First-principles data

Q: What does r2SCAN+rVV10 give for Zr(CN₂)₂ in Pbcn, No. 60?
A: The density is 2.74 g/cm³, the energy above competing phases is 76 meV/atom and the cohesive energy is 6.40 eV/atom.

Q: What does r2SCAN+U give for NiTa₂O₆ in P4₂/mnm, No. 136 (along: 0 0 1)?
A: The ideal tensile strength along c is 42.6 GPa and the tensile strain at the peak stress is 26 %.

Q: What does r2SCAN meta-GGA give for Sr₂WO₄S in P1̄, No. 2?
A: The volume is 18.1 Å³ per atom.

Q: What does r2SCAN meta-GGA give for SrFeN in Cmcm, No. 63?
A: The density is 4.33 g/cm³, the energy above competing phases is 123 meV/atom and the cohesive energy is 4.25 eV/atom.

Q: What does r2SCAN meta-GGA give for Li4Ga3AlGe4 in I-42m?
A: The volume is 17.6 Å³ per atom.

Q: What does r2SCAN+U give for V₄SiCO₈ in P1̄, No. 2?
A: The calculated band gap is 0.65 eV.

In experiments on SrTeO3 (C2), the volume is 17.89 Å³/atom (295 K, diffraction).
Task: estimate the the learned potential PET-MAD, at its own relaxed structure and not DFT's result for SrTeO₃ in P2₁/m, No. 11.
Answer: volume in a learned potential, at its own relaxed structure 16.58 Å³ per atom, formation energy in a learned potential, at its own relaxed structures -2.059 eV per atom and energy above rivals in a learned potential, at its own relaxed structures 27 meV per atom

Q: What does r2SCAN meta-GGA give for Mn₂BeSi₃ in P4mm, No. 99?
A: The density is 5.34 g/cm³, the energy above competing phases is 6 meV/atom and the cohesive energy is 4.31 eV/atom.

Task: estimate the r2SCAN meta-GGA result for GeTaN₃ in I4̄m2, No. 119.
Answer: volume 11.3 Å³ per atom

Task: estimate the r2SCAN+U+rVV10 result for AgVI3 in R3c.
Answer: volume 30.9 Å³ per atom

Q: What does r2SCAN meta-GGA give for CsRb2AgO(NO3)F in P321 (no spin)?
A: The formation energy is -1.31 eV per atom.

Task: estimate the r2SCAN+rVV10 result for HfNb₂O₇ in Cm, No. 8.
Answer: formation energy -3.15 eV per atom

Task: estimate the r2SCAN+U result for Ni₂Sc₂O₅ in Pbam, No. 55.
Answer: calculated least direct gap 3.22 eV

Q: What does r2SCAN meta-GGA give for RbBa₃SrFe₄TaO₁₃ in P6₃mc, No. 186?
A: The calculated least direct gap is 2.12 eV.

Q: What does r2SCAN meta-GGA give for ZrTiCr₂Ge₂ in I4mm, No. 107?
A: The density is 6.57 g/cm³, the energy above competing phases is 48 meV/atom, the cohesive energy is 4.69 eV/atom and the states at Fermi level is 0.47 per eV per atom.

Task: estimate the r2SCAN+U result for Pr₃CoO₆ in Cmc2₁, No. 36.
Answer: volume 15.4 Å³ per atom

Q: What does r2SCAN meta-GGA give for Nb3Cr2In in P42/mmc (remark: the magnetic order is undecided)?
A: The magnetic moment is 0.05 μB per atom.

Task: estimate the r2SCAN+DMFT at 600 K with a fixed double counting, paramagnetic result for MgTi₂CN₂ in P3̄m1, No. 164 (double counting: fixed, bands: r2scan, kelvin: 600).
Answer: paramagnet's gap by DMFT 0.0 eV, mass enhancement by DMFT 1.05 and paramagnet's largest lasting local moment along one axis by DMFT 0.00 μB

Q: What does r2SCAN+rVV10 give for GeS₂ in P6₂22, No. 180?
A: The magnetic moment is 0.00 μB per atom.

Task: estimate the PBEsol+DMFT at 600 K with a fixed double counting result for MgNb₃Fe₈ in P3m1, No. 156 (double counting: fixed, bands: pbesol, kelvin: 600).
Answer: magnetic ions' share of the states at the poorer edge of the gap by DMFT, taken as 0 if there is no gap or a wide band sets it 0.00 %

Task: estimate the r2SCAN meta-GGA result for Zr₃MoN₅ in Cm, No. 8.
Answer: volume 11.7 Å³ per atom

Q: What does r2SCAN meta-GGA give for OsSbO₄ in P2₁/m, No. 11?
A: The shear modulus is 38 GPa and the Young's modulus is 103 GPa.

Task: estimate the HSE06 hybrid DFT result for Ca₂GaZr₂N₅ in P3m1, No. 156.
Answer: calculated band gap 1.75 eV

Task: estimate the r2SCAN+rVV10 result for AgNiPS4 in Pna21.
Answer: largest atomic moment 1.30 μB, magnetisation 0.00 T and lead of parallel spins over the best other order -19 meV per magnetic atom